Calculated properties

[SevenNet-l3i5 (machine-learned potential)] β-Si₃N₄ (space group P6₃/m): enthalpy of formation = -1.1 eV atom⁻¹; vs lab value: formation enthalpy = -828 kJ/mol (powder, 298.15 K, fluorine combustion calorimetry)
[vdW-DF-C09] ordered W₀.₅Mo₀.₅O₃ (space group Pm): enthalpy of formation = -2.2 eV atom⁻¹
[PBEsol] TiTaSi4 (space group Amm2): enthalpy of formation = -0.5 eV atom⁻¹
[PBE+D4] ordered Hg₀.₅Zn₀.₅O (space group Cmmm) (remark: doubtful: it includes the strain energy of another functional's geometry): enthalpy of formation = -0.8 eV atom⁻¹